Simulation summary

formula	space group	system	functional	remark	result	measured
AlCu₃	P6₃/mmc	-	AM05	-	density of states within about 0.4 eV of the Fermi level 0.306 states/eV per atom	-
UPTe	I4/mmm	-	v2-sregTM	-	density of states within about 0.4 eV of the Fermi level 1.232 states/eV per atom; spin polarisation near the Fermi level 67.94 %; largest spin moment on one atom 1.793 μB	ordered moment 1.44 μB (for U, 4.2 K, neutron powder diffraction)
Nb5Mn4Ru	P4/mmm	Co substituting for Ru, 1 in 4	r2SCAN	-	density of states within about 0.4 eV of the Fermi level 0.455 states/eV per atom; spin polarisation near the Fermi level 4.65 %; net spin moment of the cell 2.03 μB; largest spin moment on one atom 1.704 μB	-
Cs4TlBi3	Pmm2	neutral F interstitial, 32-atom cell	rMS-RPBEl	-	density of states within about 0.4 eV of the Fermi level 0.424 states/eV per atom	-
Ti2Cu3Ga	P2/m	-	optB86b-vdW	-	density of states within about 0.4 eV of the Fermi level 0.939 states/eV per atom; spin polarisation near the Fermi level 7.02 %; largest spin moment on one atom 0.706 μB	-
Ga₂PtHf₂	C2/m	-	SOGGA11	-	density of states within about 0.4 eV of the Fermi level 0.594 states/eV per atom	-
La5Pd2Ga	Fmmm	neutral Ga vacancy, 32-atom cell	r²SCAN+SOC	doubtful: the average over energy may be far from the value at the Fermi level itself, and can even change the other way	density of states within about 0.4 eV of the Fermi level 1.076 states/eV per atom	-
InZnAg₂	I4/mmm	-	HSE03	-	density of states within about 0.4 eV of the Fermi level 0.259 states/eV per atom	-
Pt₃SrSi₂	P6₃/mmc	neutral interstitial O, 36-atom cell	r2SCAN	doubtful	density of states within about 0.4 eV of the Fermi level 0.403 states/eV per atom	-
Y2Nb16C9	C2/m	close pair	PBEsol	-	density of states within about 0.4 eV of the Fermi level 0.574 states/eV per atom; interaction energy of the pair (negative for attraction) -0.155 eV	-
Pd₄YMg₃	P4/mmm	Lu on the Y site, 1 in 4	LAK	-	density of states within about 0.4 eV of the Fermi level 0.381 states/eV per atom	-
AlWNb₂C₂	P6₃mc	neutral W on the Al site, 48-atom cell	r²SCAN+SOC	-	density of states within about 0.4 eV of the Fermi level 0.386 states/eV per atom	-
SnLaSe	I4/mmm	neutral Se self-interstitial, 30-atom cell	rev-vdW-DF2	-	density of states within about 0.4 eV of the Fermi level 0.285 states/eV per atom	-
Al₄CuPd₂	P4/mmm	-	r2SCAN	-	density of states within about 0.4 eV of the Fermi level 0.287 states/eV per atom	-
Ga₄Zn₃PdSr₂	C222	Pb on the Ga site (site 2 of 3), 1 in 12	HSE06	-	density of states within about 0.4 eV of the Fermi level 0.352 states/eV per atom	-
Co₃Fe₄Mn	R-3m	-	AM05	-	density of states within about 0.4 eV of the Fermi level 0.756 states/eV per atom; spin polarisation near the Fermi level 13.83 %; largest spin moment on one atom 2.669 μB	-
MgLaCuGa	F-43m	neutral Ga vacancy, 32-atom cell	r²SCAN+SOC	-	density of states within about 0.4 eV of the Fermi level 0.443 states/eV per atom	-
NiPtBa₆	P-31c	-	PBEsol	-	density of states within about 0.4 eV of the Fermi level 0.849 states/eV per atom; shear modulus (Hill average) 9.09 GPa; Young's modulus (Hill average) 22.73 GPa; elastic constant C11 25.95 GPa; elastic constant C12 8.59 GPa; elastic constant C13 9.01 GPa	-
Al₃PtHf₃Ge₂	P31m	neutral missing Hf atom, 27-atom cell	HSE06	-	density of states within about 0.4 eV of the Fermi level 0.413 states/eV per atom	-
Cu₁₁Sb₃	Pm	neutral Cu on the Sb site (site 1 of 3), 28-atom cell	r²SCAN-L	-	density of states within about 0.4 eV of the Fermi level 0.277 states/eV per atom	-
CaLa₂CBi	P4/mmm	B on the C site, 25% B	PBEsol	-	density of states within about 0.4 eV of the Fermi level 0.574 states/eV per atom	-
Mo₂SiGe₃	Cm	neutral missing Ge atom (next to 5 Ge and 5 Mo), 36-atom cell	r²SCAN+SOC	-	density of states within about 0.4 eV of the Fermi level 0.356 states/eV per atom	-
Zn₄PdPt₃Ca₂	P-4m2	Au on the Zn site (site 2 of 3), 1 in 16	HSE06	-	density of states within about 0.4 eV of the Fermi level 0.251 states/eV per atom	-
Sc3ZrGa12	P4/mmm	neutral Sc vacancy (site 1 of 2), 32-atom cell	r2SCAN	-	density of states within about 0.4 eV of the Fermi level 0.371 states/eV per atom	-
Zr7As4	P-1	-	r2SCAN	-	density of states within about 0.4 eV of the Fermi level 0.628 states/eV per atom	-
AlAu	P-6m2	-	HSE06	-	density of states within about 0.4 eV of the Fermi level 0.241 states/eV per atom	-
Al₃Ni₂Rh	P4/mmm	Li on the Ni site, 1 in 8	r²SCAN+rVV10	-	density of states within about 0.4 eV of the Fermi level 0.357 states/eV per atom	-
Yb₂Si₂O₇	C2/m	-	HSE06	-	density of states within about 0.4 eV of the Fermi level 0.327 states/eV per atom	-
GaV₅Ge₂	C2/c	-	rev-vdW-DF2	-	density of states within about 0.4 eV of the Fermi level 0.845 states/eV per atom	-
Al₅Co₂Ti	I4/mmm	-	PBEsol	-	density of states within about 0.4 eV of the Fermi level 0.497 states/eV per atom	-
PtPd₅Cr₂	I4/mmm	-	PBEsol	not the ground state	density of states within about 0.4 eV of the Fermi level 1.206 states/eV per atom; spin polarisation near the Fermi level 53.90 %; shear modulus (Hill average) 91.75 GPa; Young's modulus (Hill average) 239.9 GPa; largest spin moment on one atom 2.668 μB; magnetocrystalline anisotropy (positive for an easy axis) 0.349 meV/atom	-
InSr₂	P31m	Hg on the In site (6-fold site), 1 in 9	OFR2	-	density of states within about 0.4 eV of the Fermi level 0.937 states/eV per atom	-